Simulation summary

C15 Pt2Na (space group Fd-3m, #227)
functional: r2SCAN
atomic volume: 18 Å3/atom
expt.: volume = 17.45 Å³/atom (diffraction)

rhombohedral PbSi6C7 (space group R3m, #160)
functional: HSE06
calculated bandgap: 0.9 eV

tetragonal Al4CuRh3 (space group P4/mmm, #123)
functional: PBEsol
electrical resistivity at 300 K: 6 micro-ohm cm

Cu2Ga2S3Te (space group P3m1)
functional: r²SCAN+D3(BJ)
density of states N(E) averaged over approximately EF ± 0.2 eV: 0.229 states/eV per atom

rhombohedral ZnCs4P2 (space group R-3m, #166), -0.8% biaxial strain in the (0001) plane
functional: r2SCAN
E_strain: 0.577 meV atom⁻¹
average in-plane stress (tensile positive): -0.270 GPa

cubic In4Pd3Ni (space group Im-3m, #229)
functional: HSE06
remark: doubtful: it includes the strain energy of another functional's geometry
heat of formation: -0.6 eV atom⁻¹

Hg4SSeTe2 (space group I-42m), +2.4% uniaxial strain along [110], other dimensions held
functional: PBEsol
remark: without LO-TO splitting
maximum zone-center phonon frequency (no LO-TO splitting): 223 cm⁻¹

GaAlAs2 (space group Pmm2), on the lattice of GaAlP2
functional: mBJ
calculated Eg^dir: 1.833 eV